According to DFT (PBE), ScInSi₂O₇ (space group C2) has a V/N of 12.1 Å3/atom.

At the PET-OMAD-S (machine-learned potential) level, B2 CsCl shows a V/N of 33.5 Å3/atom. Measurements on it find a volume of 34.84 Å³/atom (diffraction).

According to PET-MAD-S 1.6 (machine-learned potential), GeSi₂ (space group C2/c) has a V/N of 21.0 Å3/atom.

According to DFT (PBEsol), K₄HfZrF₁₂ (space group C2) has a V/N of 14.2 Å3/atom.

At the PET-MAD-S 1.6 (machine-learned potential) level, PtCu2 (space group C2/m) shows a V/N of 13.0 Å3/atom.

According to DFT (PBE), Mg₂La₁₂InPb (space group P1) has a V/N of 33.9 Å3/atom.

At the PET-OMAD-S+D3(BJ) (machine-learned potential) level, CsRbAgSbCl₆ (space group F4̄3m) shows a V/N of 28.2 Å3/atom.

According to DFT (r2SCAN), Ge2Si3 (space group C2/m) has a V/N of 21.1 Å3/atom.

According to PET-MAD-S 1.6 (machine-learned potential), SnGeSi₈C₁₀ (space group Pm) has a V/N of 11.1 Å3/atom.

According to r2SCAN+D4, CdCl₂ (space group R3̄m) has a V/N of 25.1 Å3/atom. Measurements on CdCl2 (R-3m) find a volume of 24.94 Å³/atom (diffraction).

At the DFT (PBEsol) level, Al3GaSe4 (space group I-42m) shows a V/N of 21.9 Å3/atom.

According to PBE+D3(BJ), Ta₃Br₈ (space group P3̄m1) has a V/N of 25.3 Å3/atom.

At the DFT-LDA level, NbWO₄ (space group F222) shows a V/N of 10.9 Å3/atom.

According to DFT (PBE), hexagonal WO₃ (space group P6/mmm) has a V/N of 15.2 Å3/atom. As measured, WO3 (P6/mmm) has a volume of 14.99 Å³/atom (diffraction).

According to DFT-LDA, GeBi2S2Te2 (space group R-3m) has a V/N of 25.8 Å3/atom.

According to DFT (PBEsol), Al₄PAs₃ (space group Amm2) has a V/N of 22.3 Å3/atom.

At the SevenNet-l3i5 (machine-learned potential) level, argutite (GeO₂) shows a V/N of 9.7 Å3/atom. Measurements on GeO2 (P42/mnm) find a volume of 9.26 Å³/atom (diffraction).

At the MS2 level, cubic AlAs shows a V/N of 23.0 Å3/atom. Experiment gives it a volume of 22.67 Å³/atom (diffraction).

At the SevenNet-0 (machine-learned potential) level, KNaSe (space group F4̄3m) shows a V/N of 33.3 Å3/atom. When KNaSe (Pnma) is measured, the volume is 28.00 Å³/atom (diffraction).

According to GFN1-xTB (tight binding), Si8GeCSn6 (space group Amm2) has a V/N of 23.3 Å3/atom.

At the DFT (PBE) level, ScAlO₃ (space group C2/m) shows a V/N of 11.5 Å3/atom. In experiments on ScAlO3 (Pnma), the volume is 9.30 Å³/atom (293 K, diffraction).

At the PBE+D3(BJ) level, Na₄MgTe₂Cl₂ (space group I4/mmm) shows a V/N of 25.2 Å3/atom.

According to DFT (PBE), Mg2Zn2SeTe3 (space group Pmm2) has a V/N of 30.2 Å3/atom.

According to MACE-MPA-0 (machine-learned potential), Ca₃Au (space group Pnma) has a V/N of 33.0 Å3/atom. Experiment gives it a volume of 33.03 Å³/atom (diffraction).

According to PET-OMat-S (machine-learned potential), CoFe (space group R3̄m) has a V/N of 11.5 Å3/atom. Experiment gives CoFe (Pm-3m) a volume of 11.66 Å³/atom (diffraction).

According to PET-MAD-S 1.6 (machine-learned potential), Zr₃InN₄ (space group Pm3̄m) has a V/N of 12.3 Å3/atom.

According to DFT (PBEsol), Hf2NbN3 (space group Cmcm) has a V/N of 11.1 Å3/atom.

According to SevenNet-0 (machine-learned potential), HfW₃O₈ (space group P1) (remark: doubtful: it relaxed to a cell whose proportions differ from the given one's by over 8%) has a V/N of 11.8 Å3/atom.

According to DFT (PBE), LaBi2GaBr3 (space group P4/mmm) has a V/N of 35.3 Å3/atom.

According to MACE-MPA-0 (machine-learned potential), Ca₂PbTiO₆ (space group I4/m) has a V/N of 13.0 Å3/atom.

According to DFT (r2SCAN), Nb4AsN3 (space group C2) has a V/N of 12.7 Å3/atom.

At the MACE-MPA-0 (machine-learned potential) level, β-TeO₃ shows a V/N of 12.2 Å3/atom. Experimentally, TeO3 (R-3c) has a volume of 11.35 Å³/atom (diffraction).